First-principles data

* KLaHf₂O₆ (space group Amm2), started as Cm: PBEsol volume per atom 14 Å^3/atom
* FeAl (space group Pm-3m): MEAM (force field) volume per atom 12 Å^3/atom [measured: volume 12.32 Å³/atom (diffraction)]
* Cr₂Ru (space group Fd3̄m), at 1.5 GPa: r2SCAN electronic density of states near the Fermi level (within about 0.2 eV) 0.745 states/eV per atom
* β-tridymite SiO2 (space group P63/mmc), +0.75% shear strain between [11-20] and [0001]: r2SCAN effective mass of electrons 0.60 mₑ [measured: SiO2 (amorphous): electron mass 0.5 m_e (film, tunnelling effective mass, thermally grown thin oxide, Fowler-Nordheim tunnelling)]
* NiGeO₃ (space group R3̄): rigid-ion Morse (force field) Hill-averaged shear modulus GH 97.30 GPa, aggregate Young's modulus Y (VRH) 251.2 GPa, VRH Poisson's ratio 0.291, polycrystalline longitudinal sound velocity 7.353 km s⁻¹, polycrystalline transverse sound velocity 3.995 km s⁻¹, Debye temperature from elastic constants 620.7 K
* V₂CSb (space group P6₃/mmc): HSE06 electronic density of states near the Fermi level (within about 0.2 eV) 0.593 states/eV per atom
* NaBiS2 (space group I41/amd): r2SCAN+rVV10 energy difference ΔE with respect to the R3̄m phase 21.97 meV per atom
* wurtzite ZnO (space group P63mc), +2.4% biaxial strain in the (10-10) plane: PBEsol calculated lowest direct bandgap 0.601 eV [measured: unstrained ZnO (P63mc): band gap 3.4 eV]
* SrIrNiBiSb (space group P4/nmm): PBEsol+DMFT calculated VBM–CBM gap 0.0 eV
* Sc2TiO5 (space group Cmcm), +2.4% biaxial strain in the (001) plane, other dimensions held: HSE06 calculated VBM–CBM gap 4.8 eV
* C₂₃H₁₂F₃NO₆Se₄ (space group P1̄): DSH calculated lowest direct bandgap 2.939 eV
* rhombohedral LaAlO₃ (space group R3̄c), +3.6% shear strain between [1-100] and [11-20]: r2SCAN energy relative to the unstrained structure 5.200 meV per atom, shearing stress 4.623 GPa
* In₃Al₂As₅ (space group R3m), on the lattice of In3Al2Sb5: HSE06 calculated VBM–CBM gap 0.0 eV
* Bi₃S₄ (space group R3̄m), +1.6% biaxial strain in the (0001) plane: r2SCAN+D3(BJ) electronic density of states near the Fermi level (within about 0.2 eV) 0.332 states/eV per atom, energy relative to the unstrained structure 3.951 meV per atom, average of the two in-plane principal stresses (tension taken as positive) 1.565 GPa
* MgSn₃PbSe₅ (space group Cm): HSE06 volume per atom 27 Å^3/atom
* HfSnSe₄ (space group P3̄m1): rev-vdW-DF2 (remark: without LO-TO splitting) highest-frequency Γ mode without LO–TO splitting 253 1/cm
* Nb₃MoC₄ (space group I4/mmm): PBEsol (remark: without LO-TO splitting) highest-frequency Γ mode without LO–TO splitting 624 1/cm
* Hf₂TaVCr₈ (space group P4̄m2): PBEsol (remark: without LO-TO splitting) highest-frequency Γ mode without LO–TO splitting 410 1/cm
* Ru₄NiAl₅ (space group C2/m): N12 electronic density of states near the Fermi level (within about 0.2 eV) 0.469 states/eV per atom
* RaPtCl₆ (space group R3̄m), +0.75% biaxial strain in the (0001) plane: HSE06 calculated VBM–CBM gap 3.1 eV
* U₂RuGa₈ (space group P4/mmm), +0.8% uniaxial strain along [001]: PET-OMat-S (machine-learned potential) (remark: not the ground state) energy relative to the unstrained structure 0.429 meV per atom, uniaxial tensile stress (negative in compression) 0.916 GPa
* TiCuAg (space group P6/mmm): LDA electronic density of states near the Fermi level (within about 0.4 eV) 0.758 states/eV per atom
* Hf₅Al₂N₃ (space group R3̄m), +1% uniaxial strain along [11-20]: HSE03 electronic density of states near the Fermi level (within about 0.2 eV) 0.284 states/eV per atom
* Ag2BiGaS4 (space group I-42m), on the lattice of Ag2InGaS4: r2SCAN average nearest-neighbor distance ⟨dNN⟩ 2.365 angstrom, average distance from the Bi site to its 4 nearest neighbors 2.662 angstrom
* CdZn₃Se₄ (space group I4̄2m): PET-OMat-S (machine-learned potential) elastic constant C44 32.83 GPa, VRH Poisson's ratio 0.300, polycrystalline longitudinal sound velocity 4.050 km s⁻¹, polycrystalline transverse sound velocity 2.166 km s⁻¹, Debye temperature from elastic constants 246.1 K
* C4H6Cl10Si4 (space group P-1), at 8 GPa: PET-OMAD-S+D3(BJ) (machine-learned potential) lowest zone-center optical phonon frequency (negative if imaginary) 95.74 1/cm
* SrMgAg₅ (space group I4̄m2), -0.5% biaxial strain in the (001) plane: HSE06 calculated VBM–CBM gap 0.0 eV
* LaCuOS (space group P4/nmm): PBEsol+U harmonic mean of the directional hole effective masses 0.670 mₑ
* AuIn3As2S2 (space group P-4m2), on the lattice of AgIn3As2S2: HSE06 calculated VBM–CBM gap 0.2 eV
* HfTiZr₂Co₂Si₆ (space group Cm): SevenNet-l3i5 (machine-learned potential) (remark: doubtful: it relaxed to a cell whose proportions differ from the given one's by over 8%) volume per atom 16 Å^3/atom
* YIn₂Ga₂N₅ (space group Immm): SevenNet-0 (machine-learned potential) lowest zone-center optical phonon frequency (negative if imaginary) -247.1 1/cm
* V₃NbAl₂N₂ (space group P3m1): rSCAN electronic density of states near the Fermi level (within about 0.2 eV) 0.547 states/eV per atom